DFT results

B20 MnSi (P213) by PBE => net magnetic moment 0.5 μB/atom; vs experimental value: saturation moment per atom 0.2 μB (below Curie temperature)
Tl2Lu2CdTe5 (P3m1) by PBE => net magnetic moment 0.0 μB/atom
nickel digermanide (NiGe2) (Fm-3m) by r²SCAN => bulk modulus 122 GPa
Na3Tm5Ag2Te10 (P-3m1) by HSEsol => volume 29 Å³/atom
cubic perovskite TlMnCl3 (Pm-3m) by PBE => theoretical band gap 2.5 eV
SiPH6Br (R3) by r2SCAN+D4 => formation energy -0.1 eV/atom
FrRbHfF6 (P63mc) by r²SCAN => volume 20 Å³/atom
K2Ag4O3 (Imma) by r²SCAN => formation energy -0.6 eV/atom
CaMn2SbN (Cmcm) by r²SCAN => theoretical band gap 0.2 eV
SeOCl2 (P-1) by r2SCAN+D4 => net magnetic moment 0.0 μB/atom
SrTcRhSi2 (P4/nmm), nonmagnetic calculation by r²SCAN => density 6.26 g/cm³, cohesive energy 5.26 eV/atom, states at Fermi level 0.675 per eV per atom
SrAg2Sn2 (I4/mmm) by PBE => net magnetic moment 0.0 μB/atom
ZnFe3O4 (C2/c) by r2SCAN+U => volume 10 Å³/atom
Fe3Co2 (I4/mmm) by r²SCAN => density 8.25 g/cm³, energy above competing phases 4 meV/atom, cohesive energy 4.88 eV/atom, states at Fermi level 0.34 per eV per atom
Ba3SrBi2O9 (P-3m1) by r²SCAN => mass that the first step gives off as O2 1.1 %
GeSb4Te4 (P-3m1) by PBE => formation energy -0.1 eV/atom
Ba3BAs3 (P63/m) by r2SCAN+rVV10 => net magnetic moment 0.0 μB/atom
Co2Mn3F10 (C2/m) by r2SCAN+U => volume 12 Å³/atom
Cs2CuNbSe4 (Fddd) by PBE => formation energy -1.0 eV/atom
SrMnGe (Amm2) by LDA => twist of the spin spiral, by the generalised Bloch theorem 0 ° per nm
Ba3Ge15Si8 (P42/mmc) by r²SCAN => density 4.69 g/cm³, energy above competing phases 137 meV/atom, cohesive energy 3.99 eV/atom, states at Fermi level 0.68 per eV per atom
δ-NiIn (Pm-3m) by r²SCAN => bulk modulus 137 GPa
CeSnSe4 (Imm2) by r2SCAN+rVV10 => net magnetic moment 0.0 μB/atom
Cs2V5O13 (I4mm) by r²SCAN => largest atomic moment 0.53 μB, magnetisation 0.00 T, lead of parallel spins over the best other order -12 meV per magnetic atom
CaNiO2 (R-3m) by r2SCAN+U => largest atomic moment 1.70 μB, magnetisation 0.00 T, lead of parallel spins over the best other order -1 meV per magnetic atom
EuIr2P2 (I4/mmm) by r²SCAN => largest atomic moment 6.85 μB, magnetisation 0.00 T, size of the spin polarisation at Fermi level 0.0 %, lead of parallel spins over the best other order -28 meV per magnetic atom
IrOF2 (C2/c) by r²SCAN (remark: the magnetic order is undecided) => net magnetic moment 0.0 μB/atom
delafossite copper scandium oxide (R-3m) by PBE => volume 13 Å³/atom; vs experimental value: volume 12.75 Å³/atom (diffraction)
Cs2LuInBr6 (P21/c) by r2SCAN+rVV10 => net magnetic moment 0.0 μB/atom
KMgP (P4/nmm) by PBE => volume 25 Å³/atom
Tl3MnFeSe4 (P1) by r²SCAN => formation energy -0.6 eV/atom
OsBeSi (Fdd2) by r²SCAN => formation energy -0.5 eV/atom